formula & space group & case & functional & remark & result & measured \\
\hline
GaTe & - & sheet & PBE & without LO-TO splitting & highest zone-center phonon 276 cm-1 & - \\
monoclinic LuYSi2O7 & C2, no. 5 & +0.8% [001] uniaxial strain & PET-MAD-S 1.6 (machine-learned potential) & - & volume 13 Å³/atom & - \\
orthorhombic Al3IrRu4NbTi & Amm2, no. 38 & -1.5% equibiaxial strain in (100) & PET-OMAD-S (machine-learned potential) & - & energy relative to the unstrained cell 7.307 meV/atom; mean in-plane stress, positive in tension -5.683 GPa & - \\
O3-ScNaO2 & R-3m, no. 166 & -2.4% [0001] uniaxial strain & PBE & without LO-TO splitting & highest zone-center phonon 522 cm-1 & - \\
orthorhombic ScB7N8 & Imm2, no. 44 & - & vdW-DF & - & density of states within about 0.4 eV of the Fermi level 0.104 states/eV per atom & - \\
HfIr2TiO8 & Pm & at 8 GPa & HSE06 & - & calculated band gap 0.0 eV & - \\
tetragonal AlIn5P6 & P-4m2, no. 115 & - & PET-MAD-S 1.6 (machine-learned potential) & without LO-TO splitting & highest zone-center phonon 416 cm-1 & - \\
ZrVC2 & R-3m & on the lattice of ZrTaC2 & PBEsol & - & density of states within about 0.2 eV of the Fermi level 0.508 states/eV per atom; mean Fermi velocity 3.611 10⁵ m/s; Drude plasma energy (mean over directions) 4.161 eV; Drude plasma energy (in the basal plane) 3.944 eV; Drude plasma energy (along c) 4.565 eV; resistivity times mean free path, ρλ (mean over directions) 11.89 10⁻¹⁶ Ω m² & - \\
trigonal Al2Ga3In3P8 & P3m1, no. 156 & - & PET-OMat-S (machine-learned potential) & - & elastic constant C44 33.39 GPa & - \\
tetragonal Ag2Y & I4/mmm, no. 139 & - & PBE & - & density of states within about 0.2 eV of the Fermi level 0.428 states/eV per atom; mean Fermi velocity 5.567 10⁵ m/s & - \\
orthorhombic TlCsP2S6 & Imm2, no. 44 & -2.4% equibiaxial strain in (100) & PBEsol & - & energy relative to the unstrained cell 3.581 meV/atom; mean in-plane stress, positive in tension -0.880 GPa & - \\
orthorhombic Al3In2P5 & Imm2, no. 44 & - & GFN1-xTB (tight binding) & - & volume 23 Å³/atom & - \\
PrN & Fm-3m & - & LDA+SOC & - & calculated band gap 0.0 eV & smallest direct gap = 1.03 eV (optical absorption edge) \\
hexagonal Sr3BPO3 & P63/mmc, no. 194 & - & SevenNet-0 (machine-learned potential) & - & formation energy -2.3 eV/atom & - \\
monoclinic NbTaC & P21/m, no. 11 & - & PBE & - & formation energy -0.6 eV/atom & - \\
hexagonal Zr3Si3P8 & P-6, no. 174 & - & PET-OMAD-S (machine-learned potential) & without LO-TO splitting & highest zone-center phonon 465 cm-1 & - \\
LiAlTaP3 & Ama2 & +1.5% shear strain between [001] and [010] & r2SCAN & - & density of states within about 0.4 eV of the Fermi level 0.259 states/eV per atom & - \\
Sb4Se3SI4 & Pm & +2% uniaxial strain along [100] & PBE+D3(BJ) & - & lattice constant a 8.759 Å; lattice constant b 4.090 Å; lattice constant c 10.26 Å; density 5.710 g/cm³; mean distance to the nearest neighbour 2.789 Å; shortest distance from Se to its first shell of neighbours 2.639 Å & - \\
triclinic TiSi2GeO8 & P-1, no. 2 & pressure: 8 GPa & GLLB-SC & - & hole mass (harmonic mean over directions) 1.561 m_e & - \\
trigonal Zn2Cd2S3Se & P3m1, no. 156 & - & PBEsol & - & formation energy -0.6 eV/atom & - \\
rhombohedral CdPb3Te4 & R-3m, no. 166 & - & PET-OMat-S (machine-learned potential) & without LO-TO splitting & highest zone-center phonon 119 cm-1 & - \\
hexagonal Ta2AsP & P-6m2, no. 187 & +3% [11-20] uniaxial strain & PBEsol & - & lattice constant a 3.331 Å; lattice constant c 6.721 Å; density 11.81 g/cm³; mean distance to the nearest neighbour 2.537 Å; shortest distance from As to its first shell of neighbours 2.603 Å; longest distance from As to its first shell of neighbours 2.617 Å & - \\
tetragonal MoAs & I41md, no. 109 & -0.5% equibiaxial strain in (001) & PBEsol & - & density of states within about 0.2 eV of the Fermi level 0.711 states/eV per atom; mean Fermi velocity 3.353 10⁵ m/s; energy relative to the unstrained cell 0.863 meV/atom; mean in-plane stress, positive in tension -1.658 GPa & - \\
trigonal ZnMgO2 & P3m1, no. 156 & - & r2SCAN & - & density 4.274 g/cm³; mean distance to the nearest neighbour 1.971 Å; lattice constant a 3.262 Å; lattice constant c 5.129 Å; shortest distance from Zn to another atom 1.982 Å & - \\
monoclinic Al5Cu2Ni2Ir & Cm, no. 8 & - & PET-OMat-S (machine-learned potential) & - & shear modulus (Hill average) 68.17 GPa; Young's modulus (Hill average) 176.0 GPa; Poisson's ratio (Hill average) 0.291; longitudinal speed of sound in a polycrystal 5.803 km/s; transverse speed of sound in a polycrystal 3.153 km/s; elastic Debye temperature 436.2 K & - \\
hexagonal ZnMg & P-6m2, no. 187 & - & r2SCAN & doubtful: it includes the strain energy of another functional's geometry & formation energy 0.0 eV/atom & ZnMg (phase not stated): formation enthalpy = -17.6 kJ/mol \\
rhombohedral Fe3InO6 & R3, no. 146 & - & PBEsol & - & hole mass (harmonic mean over directions) 1.724 m_e; largest spin moment on one atom 3.749 μB & - \\
rhombohedral YNaS2 & R-3m, no. 166 & - & RPBE & - & hole mass (harmonic mean over directions) 0.612 m_e & - \\
monoclinic TaAs2 & C2/m, no. 12 & - & r2SCAN & - & density 10.13 g/cm³; mean distance to the nearest neighbour 2.603 Å; lattice constant a 9.370 Å; lattice constant b 3.419 Å; lattice constant c 7.803 Å; β of the conventional cell 119.8 ° & density = 10.34 g/cm³ (NbAs2 type, X-ray density, X-ray diffraction), a = 9.343, b = 3.386, c = 7.762 Å (monoclinic C2/m, X-ray powder diffraction, on the paper's own axes) \\
trigonal Sn2NiPt & P-3m1, no. 164 & - & PET-OMat-S (machine-learned potential) & - & lowest optical phonon at the zone centre (negative if imaginary) 113.6 cm⁻¹ & - \\
tetragonal Ru2Ir & I4/mcm, no. 140 & - & PET-OMat-S (machine-learned potential) & - & volume 15 Å³/atom & - \\
monoclinic Na2CO3 & C2/m, no. 12 & +2.4% equibiaxial strain in (100) & PBE & - & electron effective mass 0.61 m_e & - \\